Computed values

| crystal | space group | system | theory | remark | result | experiment |
|---|---|---|---|---|---|---|
| tetragonal BCl | P42/nmc | at 1 GPa | LDA | without LO-TO splitting | top zone-centre optical mode 1406 cm⁻¹ | BCl (P42/nmc) at ambient pressure: highest zone-centre phonon 1302 cm⁻¹ (Raman and infrared spectroscopy) |
| L12 MnNi3 | - | (001) biaxial strain, ε = -1.6% | HSE12s | without LO-TO splitting | top zone-centre optical mode 282 cm⁻¹ | - |
| tetragonal RuIr | P4/nmm | - | HSEsol | - | DOS near EF (about ±0.2 eV) 0.712 states/eV per atom; Fermi-surface average of vF 7.806 10⁵ m/s | - |
| trigonal Zr2Nb2CN | P3m1 | - | r2SCAN | without LO-TO splitting | top zone-centre optical mode 576 cm⁻¹ | - |
| trigonal InAl5P6 | P3m1 | - | PBEsol | - | transverse acoustic velocity vT in polycrystalline form 3.816 km s⁻¹; Debye temperature derived from elastic moduli 457.6 K | - |
| cubic CdPtIn | F-43m | - | HISS | - | V/N 21.7 Å³/atom | - |
| tetragonal ordered AuCd0.5Zn0.5 | P4/mmm | - | LDA | - | DOS near EF (about ±0.2 eV) 0.226 states/eV per atom | - |
| tetragonal ScCoRhSi2 | I-4m2 | - | AM05 | - | E_form -0.95 eV atom⁻¹ | - |
| orthorhombic ordered In0.25Ga0.75As | Pmm2 | (010) biaxial strain, ε = -1% | HISS | - | calculated band gap Eg 1.49 eV | In0.25Ga0.75As (alloy, F-43m): band gap 1.18 eV (film, strained on GaAs, optical measurement) |
| tetragonal InAl2Sb3 | I-4m2 | - | PET-OMAD-S (machine-learned potential) | - | isotropic shear modulus μ (Hill approximation) 24.99 GPa; aggregate Young's modulus Y (VRH) 63.67 GPa; elastic modulus C11 86.80 GPa; elastic modulus C12 19.04 GPa; elastic modulus C13 35.60 GPa; elastic modulus C33 68.13 GPa | - |
| β-WSi2 | - | +1.6% uniaxial deformation along [11-20], cell otherwise fixed | N12 | without LO-TO splitting | top zone-centre optical mode 412 cm⁻¹ | WSi2 (I4/mmm): highest zone-centre phonon 450 cm⁻¹ (film, Raman scattering) |
| monoclinic ZnN2F2 | C2/m | at 1 GPa | r2SCAN+D3(BJ) | without LO-TO splitting | top zone-centre optical mode 2425 cm⁻¹ | - |
| geikielite (MgTiO3) | - | uniaxial strain ε = -1.5% along [0001] | MS1 | - | V/N 10.2 Å³/atom | unstrained MgTiO3 (R-3): volume 10.26 Å³/atom (diffraction) |
| TaVSn2 | I4mm | at 3 GPa | PET-OMAD-S (machine-learned potential) | without LO-TO splitting | top zone-centre optical mode 243 cm⁻¹ | - |
| 2H-SiC | - | (11-20) biaxial strain, ε = -1.5% | TASK | - | calculated band gap Eg 2.99 eV | unstrained SiC (2H, P63mc): band gap 3.2 eV |
| rhombohedral Pb2TeI2 | R-3m | - | HSE06 | - | calculated direct band gap 2.012 eV | - |
| trigonal Pb3SrNb2O9 | P-3m1 | - | r2SCAN+rVV10 | - | V/N 15.6 Å³/atom | - |
| monoclinic Mg2ZnO3 | Cc | (001) biaxial strain, ε = -1.2% | PET-OMat-S (machine-learned potential) | - | elastic strain energy 2.684 meV atom⁻¹; average in-plane stress (tensile positive) -2.955 GPa | - |
| Al2RuPd | Fm-3m | - | r2SCAN | - | DOS near EF (about ±0.2 eV) 0.330 states/eV per atom | - |
| orthorhombic AgCuAl2 | Pmmm | - | LDA | - | E_form -0.11 eV atom⁻¹ | - |
| Sc6BiAs2Se3 | C2/m | - | r2SCAN | without LO-TO splitting | top zone-centre optical mode 289 cm⁻¹ | - |
| brownmillerite Sr2In2O5 | - | uniaxial strain ε = +0.8% along [100] | PET-MAD-S 1.6 (machine-learned potential) | - | elastic strain energy 0.317 meV atom⁻¹; stress along the uniaxial loading direction (positive for tension) 0.819 GPa | - |
| orthorhombic GeTe2 | Pbcn | +4.5% shear deformation between [100] and [001] | vdW-DF3-opt2 | without LO-TO splitting | top zone-centre optical mode 151 cm⁻¹ | - |
| AsAt3 | R-3 | - | rVV10 | - | bulk modulus B 18 GPa | - |
| rhombohedral ordered Ga0.5Al0.5P | R-3m | (0001) biaxial strain, ε = +2% | PET-OMAD-S (machine-learned potential) | - | lowest zone-centre optic mode frequency (negative when imaginary) 54.04 cm⁻¹ | - |
| trigonal CGe8Si3 | P3m1 | - | LDA | - | V/N 19.7 Å³/atom | - |
| ScAl4Sb5 | I-4 | - | SevenNet-l3i5 (machine-learned potential) | - | lowest zone-centre optic mode frequency (negative when imaginary) 42.55 cm⁻¹ | - |
| BaMgAsH | P3m1 | - | LDA | - | hole eff. mass (directional harmonic avg.) 0.514 m₀ | - |
| orthorhombic Hf3Ru | Immm | - | HSE06 | - | E_form -0.42 eV atom⁻¹ | - |
| trigonal BaCa2Bi2 | P-3m1 | - | PBEsol | - | density 5.372 g cm⁻³; mean nearest-neighbor separation 3.264 Å; unit-cell parameter a 5.227 Å; unit cell dimension c 8.300 Å; mean interatomic distance between barium and its 11 nearest neighbouring atoms 3.919 Å; mean interatomic distance between calcium and its 11 nearest neighbouring atoms 3.814 Å | - |
| AgAlSe2O8 | C2/m | - | PBEsol | - | isotropic shear modulus μ (Hill approximation) 23.53 GPa; aggregate Young's modulus Y (VRH) 59.64 GPa; Hill-averaged Poisson ratio 0.267; longitudinal sound velocity vl (polycrystalline) 4.099 km s⁻¹; transverse acoustic velocity vT in polycrystalline form 2.311 km s⁻¹ | - |
| CsPbBiCl6 | P312 | - | PBEsol | - | E_form -1.35 eV atom⁻¹ | - |